Simulation summary

When Cu3AsS4 (space group P-43m, no. 215) (+1% uniaxial strain along [001]) is calculated with r2SCAN meta-GGA, the density is 4.487 g/cm³, the mean distance to the nearest neighbour is 2.275 Å, the shortest distance from S to its first shell of neighbours is 2.270 Å, the longest distance from S to its first shell of neighbours is 2.299 Å and the mean transverse strain is -0.379 %. In experiments on unstrained Cu3AsS4 (enargite, Pmn21), the density is 4.45 g/cm³.
When YF3 (space group P63/mmc) is calculated with HSE06 hybrid DFT, the computed band gap is 9.8 eV.
When KLaHf2O6 (space group Amm2, no. 38) is calculated with DFT-LDA, the computed band gap is 3.5 eV.
When RuRhNi2Cu8 (space group I4/mmm, no. 139) is calculated with MACE-MPA-0 (machine-learned potential), the shear modulus (Hill average) is 57.81 GPa, the Young's modulus (Hill average) is 154.1 GPa, the elastic constant C11 is 209.3 GPa, the elastic constant C12 is 133.3 GPa, the elastic constant C13 is 135.0 GPa and the elastic constant C33 is 169.0 GPa.
When Sc5SiTe4 (space group I4/m, no. 87) (+1.5% biaxial strain in the (001) plane) is calculated with DFT-LDA, the density of states within about 0.2 eV of the Fermi level is 0.639 states/eV per atom.
When PuZn2 (space group Fd-3m, no. 227) is calculated with MACE-MPA-0 (machine-learned potential), the volume is 19 Å³ per atom. When PuZn2 (Fd-3m) is measured, the volume is 19.47 Å³/atom (diffraction).
When GaPO4 (space group C2/m) (on the lattice of GaVO4) is calculated with DFT (PBEsol), the mean electron effective mass is 0.26 electron masses.
When PtPdAuGa (space group P4mm, no. 99) is calculated with DFT (PBEsol), the elastic Debye temperature is 239.9 K.